DFT results

At the GFN1-xTB (tight binding) level, CSi9 (space group No. 82) shows a V/N of 19.3 Å^3/atom. At the DFT-PBEsol level, Ge5Si (space group No. 156) (+1% isotropic strain within the (0001) plane) shows a V/N of 22.8 Å^3/atom. According to PBE+D3(BJ), WPI (space group No. 187) has a V/N of 19.7 Å^3/atom. According to DFT (LDA), ZrSnSSe3 (space group P3m1) (+2.4% biaxial strain in the (0001) plane) has a V/N of 24.2 Å^3/atom. According to PET-OMat-S (machine-learned potential), Ga3Al5N3As5 (space group No. 8) (+1% isotropic strain within the (100) plane) has a V/N of 19.3 Å^3/atom. According to MACE-MPA-0 (machine-learned potential), TaNbP2 (space group No. 44) has a V/N of 15.5 Å^3/atom. At the rVV10 level, Zr2SeTe3 (space group P3m1) (+2.4% uniaxial strain along [1-100]) shows a V/N of 30.6 Å^3/atom. At the DFT-PBE level, MgHfTa2O8 (space group No. 5) ([001] axis strained uniaxially by +1%) shows a V/N of 11.3 Å^3/atom. According to MEAM (force field), Co3Cu (space group No. 164) (+0.75% isotropic strain within the (11-20) plane) has a V/N of 11.4 Å^3/atom. According to DFT-PBE, In5NSb4 (space group R3m) has a V/N of 32.3 Å^3/atom. At the DFT (LDA) level, GeVCSn (space group R3m) (at 4 GPa) shows a V/N of 16.2 Å^3/atom. In the lab, NbRu2Al (Fm-3m) shows a volume of 14.43 Å³/atom (diffraction). At the LAK level, NbRu2Al (space group No. 225) shows a V/N of 15.0 Å^3/atom. At the DFT-PBEsol level, ScCu2GaO4 (space group No. 164) (+3% isotropic strain within the (0001) plane) shows a V/N of 12.3 Å^3/atom. According to DFT-PBEsol, ScTiC2 (space group No. 166) ([0001] axis strained uniaxially by +2%) has a V/N of 11.1 Å^3/atom. At the rev-vdW-DF2 level, SbB5P6 (space group Amm2) shows a V/N of 17.0 Å^3/atom. At the DFT-PBEsol level, GeSb2Te4 (space group No. 119) (at 0.5 gigapascals) shows a V/N of 30.4 Å^3/atom. In the lab, CdS (F-43m) shows a volume of 24.81 Å³/atom (diffraction). At the AM05 level, zinc-blende CdS (space group F-43m) shows a V/N of 25.1 Å^3/atom. According to DFT-PBEsol, FeRu (space group No. 129) (+3% isotropic strain within the (001) plane) has a V/N of 12.4 Å^3/atom. Measurements on SrSnO3 (Pnma) find a volume of 13.13 Å³/atom (diffraction). At the DFT-PBE level, cubic SrSnO3 (space group No. 221) shows a V/N of 13.9 Å^3/atom. In experiments on Sb2Te3 (R-3m), the volume is 31.97 Å³/atom (302 K, diffraction). At the r²SCAN+D4 level, Sb2Te3 (space group R-3m) shows a V/N of 33.0 Å^3/atom. According to MACE-MPA-0 (machine-learned potential), InPtAgGa (space group No. 216) has a V/N of 18.3 Å^3/atom. Measurements on CsAu (Pm-3m) find a volume of 38.71 Å³/atom (diffraction). At the DFT (r2SCAN) level, CsCl-type CsAu (space group Pm-3m) shows a V/N of 39.2 Å^3/atom. In experiments on unstrained TiAl2 (Cmmm), the volume is 16.09 Å³/atom (diffraction). According to PET-OMAD-S (machine-learned potential), TiAl2 (space group No. 65) ([010] axis strained uniaxially by -2%) has a V/N of 15.4 Å^3/atom. According to DFT-PBE, Co3SiP2 (space group No. 36) has a V/N of 12.0 Å^3/atom.